{"compound": "ordered GaP₀.₂₅As₀.₇₅", "space_group": "Cm", "method": "PW91", "theoretical smallest direct gap [eV]": 0.415, "expt.": "GaP0.25As0.75 (alloy, F-43m): band gap = 1.72 eV (film, photoluminescence)"}
{"compound": "InGa2AlO6", "space_group": "R3", "system": "+1% uniaxial strain along [1-100]", "method": "r2SCAN", "lattice constant c [Å]": 13.62, "density [g/cm³]": 6.162, "mean distance to the nearest neighbour [Å]": 1.935, "shortest distance from O to its first shell of neighbours [Å]": 1.902, "longest distance from O to its first shell of neighbours [Å]": 2.284, "mean transverse strain [%]": -0.309}